Calculated properties

When Sr3BN3 [P4/mmm] is calculated with r²SCAN, the rate of change of the band gap with pressure is 20.8 meV/GPa, the calculated band gap volume deformation potential is -1.50 eV, the calculated rate of change of the minimum vertical gap with the natural logarithm of volume is -1.55 eV and the bulk modulus is 72.3 GPa.
When FeCaOS [#186] is calculated with r²SCAN, the rate of change of the band gap with pressure is -20.8 meV/GPa, the calculated band gap volume deformation potential is 1.60 eV, the calculated rate of change of the minimum vertical gap with the natural logarithm of volume is 1.15 eV, the d ln μ/d ln V of the magnetic moment μ is 0.21 and the bulk modulus is 76.9 GPa.
When CuSmBaS3 [#63] is calculated with r²SCAN (remark: 4f levels left out), the rate of change of the band gap with pressure is -15.2 meV/GPa, the calculated band gap volume deformation potential is 0.85 eV, the calculated rate of change of the minimum vertical gap with the natural logarithm of volume is -0.05 eV and the bulk modulus is 55.5 GPa.
When C22H24CoN4O8 [#2] is calculated with r2SCAN+rVV10, the rate of change of the band gap with pressure is -10.3 meV/GPa, the calculated band gap volume deformation potential is 0.17 eV, the calculated rate of change of the minimum vertical gap with the natural logarithm of volume is 0.18 eV, the d ln μ/d ln V of the magnetic moment μ is -0.03 and the bulk modulus is 16.6 GPa.
When LuBi2O4Cl [P4/mmm] is calculated with r²SCAN, the rate of change of the band gap with pressure is -31.2 meV/GPa, the calculated band gap volume deformation potential is 2.23 eV, the calculated rate of change of the minimum vertical gap with the natural logarithm of volume is 2.36 eV and the bulk modulus is 71.6 GPa.
We ran r²SCAN on BaO2 [#15] and found that its rate of change of the band gap with pressure is 16.1 meV/GPa, its calculated band gap volume deformation potential is -1.07 eV and its bulk modulus is 66.6 GPa. When BaO2 (I4/mmm) is measured, the bulk modulus is 105 GPa.
We ran r2SCAN+rVV10 on K3In2P3 [Cmcm] and found that its rate of change of the band gap with pressure is 19.6 meV/GPa, its calculated band gap volume deformation potential is -0.53 eV, its calculated rate of change of the minimum vertical gap with the natural logarithm of volume is -0.53 eV and its bulk modulus is 27.1 GPa.
We ran r2SCAN+rVV10 on Sr4Sb2S [Cmce] and found that its rate of change of the band gap with pressure is -33.3 meV/GPa, its calculated band gap volume deformation potential is 1.16 eV and its bulk modulus is 34.9 GPa.
When VTiO4 [#20] is calculated with r2SCAN+U, the rate of change of the band gap with pressure is -21.0 meV/GPa, the calculated band gap volume deformation potential is 3.67 eV, the calculated rate of change of the minimum vertical gap with the natural logarithm of volume is 3.71 eV, the d ln μ/d ln V of the magnetic moment μ is 0.54 and the bulk modulus is 175 GPa.
When AlSe [#160] is calculated with r2SCAN+rVV10, the rate of change of the band gap with pressure is -179 meV/GPa, the calculated band gap volume deformation potential is 4.59 eV, the calculated rate of change of the minimum vertical gap with the natural logarithm of volume is 0.16 eV and the bulk modulus is 25.7 GPa.
We ran r2SCAN+U on CoCuO3 [#148] and found that its rate of change of the band gap with pressure is 0.4 meV/GPa, its calculated band gap volume deformation potential is -0.08 eV, its calculated rate of change of the minimum vertical gap with the natural logarithm of volume is -0.30 eV, its d ln μ/d ln V of the magnetic moment μ is 0.95 and its bulk modulus is 227 GPa.
We ran r²SCAN on Ca2NCl [#166] and found that its rate of change of the band gap with pressure is -32.1 meV/GPa, its calculated band gap volume deformation potential is 2.08 eV, its calculated rate of change of the minimum vertical gap with the natural logarithm of volume is 2.08 eV and its bulk modulus is 64.6 GPa.
We ran r²SCAN on NbTaMgO6 [#163] and found that its rate of change of the band gap with pressure is -15.6 meV/GPa, its calculated band gap volume deformation potential is 1.94 eV, its calculated rate of change of the minimum vertical gap with the natural logarithm of volume is 1.36 eV and its bulk modulus is 125 GPa.
We ran r2SCAN+rVV10 on CaNaBr3 [#148] and found that its rate of change of the band gap with pressure is 119 meV/GPa, its calculated band gap volume deformation potential is -2.80 eV, its calculated rate of change of the minimum vertical gap with the natural logarithm of volume is -2.80 eV and its bulk modulus is 23.6 GPa.
We ran r2SCAN+U on Rh2O3(II)-type Fe2O3 [#60] and found that its rate of change of the band gap with pressure is -3.1 meV/GPa, its calculated band gap volume deformation potential is 0.68 eV, its calculated rate of change of the minimum vertical gap with the natural logarithm of volume is 0.53 eV, its d ln μ/d ln V of the magnetic moment μ is 0.13 and its bulk modulus is 215 GPa. When Fe2O3 (corundum type, R-3c) is measured, the bulk modulus is 225 GPa (Birch-Murnaghan fit, K' fixed at 4).
We ran r2SCAN+rVV10 on double perovskite YNaCs2Br6 and found that its rate of change of the band gap with pressure is -17.4 meV/GPa, its calculated band gap volume deformation potential is 0.36 eV, its calculated rate of change of the minimum vertical gap with the natural logarithm of volume is 0.36 eV and its bulk modulus is 20.8 GPa.
When Tm2O3 [#12] is calculated with r²SCAN (remark: 4f levels left out), the rate of change of the band gap with pressure is 9.5 meV/GPa, the calculated band gap volume deformation potential is -1.61 eV and the bulk modulus is 170 GPa. Measurements on it find a bulk modulus of 169 GPa (powder, pressure-volume equation of state).
We ran r2SCAN+U on monoclinic trirutile Ta2CrO6 and found that its rate of change of the band gap with pressure is -54.6 meV/GPa, its calculated band gap volume deformation potential is 9.26 eV, its calculated rate of change of the minimum vertical gap with the natural logarithm of volume is 8.07 eV, its d ln μ/d ln V of the magnetic moment μ is 0.26 and its bulk modulus is 170 GPa.
We ran r2SCAN+rVV10 on C18H20N2Se2 [#2] and found that its rate of change of the band gap with pressure is -182 meV/GPa, its calculated band gap volume deformation potential is 1.99 eV, its calculated rate of change of the minimum vertical gap with the natural logarithm of volume is 2.02 eV and its bulk modulus is 11.0 GPa.
When AuPSe4 [P-1] is calculated with r2SCAN+rVV10, the rate of change of the band gap with pressure is -104 meV/GPa, the calculated band gap volume deformation potential is 1.20 eV, the calculated rate of change of the minimum vertical gap with the natural logarithm of volume is 1.49 eV and the bulk modulus is 11.6 GPa.
We ran r2SCAN+rVV10 on IrBr3 [#12] and found that its rate of change of the band gap with pressure is -15.9 meV/GPa, its calculated band gap volume deformation potential is 0.37 eV, its calculated rate of change of the minimum vertical gap with the natural logarithm of volume is 2.09 eV and its bulk modulus is 23.4 GPa.
When Cd(SeH)Br [C2/m] is calculated with r2SCAN+rVV10, the rate of change of the band gap with pressure is -153 meV/GPa, the calculated band gap volume deformation potential is 1.49 eV, the calculated rate of change of the minimum vertical gap with the natural logarithm of volume is 0.34 eV and the bulk modulus is 9.8 GPa.
When Ag2SrF8 [#97] is calculated with r²SCAN, the rate of change of the band gap with pressure is -35.7 meV/GPa, the calculated band gap volume deformation potential is 1.14 eV, the calculated rate of change of the minimum vertical gap with the natural logarithm of volume is 0.75 eV and the bulk modulus is 31.9 GPa.
We ran r²SCAN on Al6Cd4O12Se [#217] and found that its rate of change of the band gap with pressure is 45.5 meV/GPa, its calculated band gap volume deformation potential is -4.91 eV, its calculated rate of change of the minimum vertical gap with the natural logarithm of volume is -5.30 eV and its bulk modulus is 108 GPa.
When NiTm2BaO5 [#62] is calculated with r2SCAN+U (remark: 4f levels left out; 4f moments left out), the rate of change of the band gap with pressure is -12.9 meV/GPa, the calculated band gap volume deformation potential is 1.92 eV, the calculated rate of change of the minimum vertical gap with the natural logarithm of volume is 1.92 eV, the d ln μ/d ln V of the magnetic moment μ is 0.03 and the bulk modulus is 149 GPa.
When PdCsCl3 [#72] is calculated with r2SCAN+rVV10, the rate of change of the band gap with pressure is -54.9 meV/GPa, the calculated band gap volume deformation potential is 0.74 eV, the calculated rate of change of the minimum vertical gap with the natural logarithm of volume is 0.74 eV and the bulk modulus is 13.5 GPa.
When VLuO3 perovskite is calculated with r2SCAN+U, the rate of change of the band gap with pressure is -10.5 meV/GPa, the calculated band gap volume deformation potential is 2.13 eV, the calculated rate of change of the minimum vertical gap with the natural logarithm of volume is 2.02 eV, the d ln μ/d ln V of the magnetic moment μ is 0.13 and the bulk modulus is 202 GPa.
When Al2Sr3O5Cl2 [#19] is calculated with r²SCAN, the rate of change of the band gap with pressure is 58.1 meV/GPa, the calculated band gap volume deformation potential is -5.02 eV, the calculated rate of change of the minimum vertical gap with the natural logarithm of volume is -5.02 eV and the bulk modulus is 86.4 GPa.
We ran r2SCAN+rVV10 on BiAg4F7 [#12] and found that its rate of change of the band gap with pressure is -20.7 meV/GPa, its calculated band gap volume deformation potential is 0.80 eV, its calculated rate of change of the minimum vertical gap with the natural logarithm of volume is 1.69 eV and its bulk modulus is 38.8 GPa.
When S [#19] is calculated with r2SCAN+rVV10, the rate of change of the band gap with pressure is -169 meV/GPa, the calculated band gap volume deformation potential is 1.63 eV, the calculated rate of change of the minimum vertical gap with the natural logarithm of volume is 0.90 eV and the bulk modulus is 9.6 GPa. When S (orthorhombic, Fddd) is measured, the pressure slope of the gap is -74 meV/GPa (298 K, indirect gap, up to 25 GPa, optical absorption) and the bulk modulus is 7.61 GPa.
When ScPb4Sb3O13 [#160] is calculated with r²SCAN, the rate of change of the band gap with pressure is -1.9 meV/GPa, the calculated band gap volume deformation potential is 0.27 eV, the calculated rate of change of the minimum vertical gap with the natural logarithm of volume is -1.03 eV and the bulk modulus is 141 GPa.
We ran r2SCAN+rVV10 on SrK2Br4 [#55] and found that its rate of change of the band gap with pressure is 79.4 meV/GPa, its calculated band gap volume deformation potential is -1.39 eV, its calculated rate of change of the minimum vertical gap with the natural logarithm of volume is -1.39 eV and its bulk modulus is 17.5 GPa.